Simulation summary

cubic W-Ni-Al compound WNi$_2$Al (Fm-3m), under 4 GPa
functional: DFT-PBE
average volume per atom: 13 Å³/atom

bazirite (BaO$_9$Si$_3$Zr)
functional: rigid-ion Morse (force field)
average volume per atom: 15 Å³/atom

t-O$_2$Zr, (001)-plane biaxial strain: +2%
functional: vdW-DF-cx
average volume per atom: 12 Å³/atom
measured: unstrained O2Zr (P42/nmc): volume = 11.13 Å³/atom (diffraction)

monoclinic Ca$_4$Mn$_9$O$_{17}$ (calcium manganese oxide) (C2)
functional: PBE+U
average volume per atom: 12 Å³/atom

TiNb2MoN4 (P3m1), +0.5% biaxial strain in the (11-20) plane
functional: DFT-PBE
average volume per atom: 11 Å³/atom

tetragonal Ag-In-Sn compound Ag$_6$InSn (P4/mmm)
functional: DFT-PBE
average volume per atom: 19 Å³/atom

HP3-S$_2$Si
functional: revPBE+D3(BJ)
remark: doubtful: it relaxed to a cell whose proportions differ from the given one's by over 8%
average volume per atom: 20 Å³/atom
measured: volume = 21.34 Å³/atom (diffraction)

Nb2AsP (Pc)
functional: DFT-PBEsol
average volume per atom: 16 Å³/atom

monoclinic CaGa$_4$O$_7$ (calcium gallium oxide) (C2/c), uniaxial strain ∥ [001]: -1%
functional: PET-MAD-S 1.6 (machine-learned potential)
average volume per atom: 13 Å³/atom
measured: unstrained CaGa4O7 (C2/c): volume = 13.36 Å³/atom (diffraction)

orthorhombic C$_2$Hf$_2$N$_3$Ti$_3$ (Imm2), (001)-plane biaxial strain: +2%
functional: DFT-r2SCAN
average volume per atom: 11 Å³/atom

monoclinic Li$_2$O$_3$Te (Cc), (100)-plane biaxial strain: +1%
functional: PET-OMat-S (machine-learned potential)
average volume per atom: 13 Å³/atom
measured: unstrained Li2O3Te (C2/m): volume = 27.53 Å³/atom (diffraction)

monoclinic ordered Mg$_{0.25}$Zn$_{0.75}$O (Cm), (001)-plane biaxial strain: +4.5%
functional: CHGNet 0.3.0+D3(BJ) (machine-learned potential)
average volume per atom: 12 Å³/atom

cubic V-Pb compound VPb$_3$ (Pm-3n)
functional: PW91
average volume per atom: 27 Å³/atom

tetragonal ordered AlAs$_{0.25}$Sb$_{0.75}$ (I-42m)
functional: DFT-PBEsol
average volume per atom: 28 Å³/atom

In2Ga2PAs3 (Cm)
functional: SevenNet-0 (machine-learned potential)
average volume per atom: 26 Å³/atom

Zn2STe (R3m), +2.25% uniaxial strain along [0001]
functional: vdW-DF-cx
average volume per atom: 24 Å³/atom

tetragonal La-Bi-Pb compound LaBi$_2$Pb (P4/mmm)
functional: WC
average volume per atom: 30 Å³/atom

orthorhombic Mn-In-Pb compound Mn$_2$In$_3$Pb$_2$ (Pnma)
functional: DFT-PBE
average volume per atom: 24 Å³/atom

wurtzite AlP (P6$_3$mc), under 1.5 GPa
functional: MACE-MPA-0 (machine-learned potential)
average volume per atom: 20 Å³/atom

FeNiSi2O6 (R-3)
functional: MACE-MPA-0 (machine-learned potential)
average volume per atom: 11 Å³/atom

orthorhombic ordered PdGe$_{0.5}$Si$_{0.5}$ (Pmn2$_1$), (001)-plane biaxial strain: +1.5%
functional: DFT-r2SCAN
average volume per atom: 16 Å³/atom

tetragonal CsScCl$_4$ (cesium scandium chloride) (P4$_2$/nmc)
functional: PET-MAD-S 1.6 (machine-learned potential)
average volume per atom: 38 Å³/atom

triclinic ordered CdS$_{0.5}$Se$_{0.5}$ (P1)
functional: DFT-r2SCAN
average volume per atom: 27 Å³/atom

monoclinic Ge$_6$PbSi$_4$Sn (Pm), (010)-plane biaxial strain: -4.5%
functional: PET-OMat-S (machine-learned potential)
average volume per atom: 23 Å³/atom